Compound; Space group; System; Theory; Remark; Result; experiment
Ta2CrWN2; No. 11; -; SevenNet-0 (machine-learned potential); -; atomic volume 11.9 Å3/atom; -
ZrSe2 (zirconium diselenide); -; atomically thin sheet, lattice parameters set to ZrS2 values; hybrid DFT (HSE06); -; calculated lowest direct band-gap energy E_dir 1.814 eV; -
CdNi2Br6; No. 162; -; GW (G0W0@HSE06); -; calculated bandgap 5.22 eV; -
MoS2 (molybdenum(IV) sulfide); No. 187; -; r²SCAN+D3(BJ); -; atomic volume 18.4 Å3/atom; MoS2 (R3m): volume 17.61 Å³/atom (diffraction)
CaCrNiAs2; No. 119; magnetic configuration: parallel; DFT (PBEsol); -; "DOS near EF (about ±0.4 eV) 0.607 states/eV per atom; spin polarization near the Fermi level 18.32 %; maximum atom-resolved spin moment 1.955 Bohr magnetons"; -
Cu5Co7; No. 156; -; TM; doubtful: it includes the strain energy of another functional's geometry; E_f 0.08 eV per atom; -
Sn6SSe3Te2; No. 156; -; PET-OMAD-S (machine-learned potential); -; softest optical mode frequency at q = 0 (negative if unstable) 26.56 cm⁻¹; -
AgCrP2S6 (silver chromium thiophosphate); No. 13; -; r²SCAN+rVV10; not the ground state; "shortest Cr nearest-neighbour distance 2.417 angstrom; distance from Cr to its farthest first-shell neighbor 2.442 angstrom"; -
VSnS3Se; Ima2; +1% biaxial strain in the (001) plane; DFT (PBEsol); -; net magnetic moment μ 0.15 Bohr magnetons per atom; -
C8H12N4; P-1; +2.4% uniaxial strain along [001]; HSE06+D3; doubtful; directional harmonic mean hole mass ⟨1/mh*⟩⁻¹ 8.423 m₀; -
Ba2LaRuO6; No. 148; -; DFT (r2SCAN); -; atomic volume 15.7 Å3/atom; Ba2LaRuO6 (P-1): volume 15.59 Å³/atom (diffraction)
Zr3AlTe; No. 63; -; DFT-LDA; -; DOS near EF (about ±0.2 eV) 0.764 states/eV per atom; -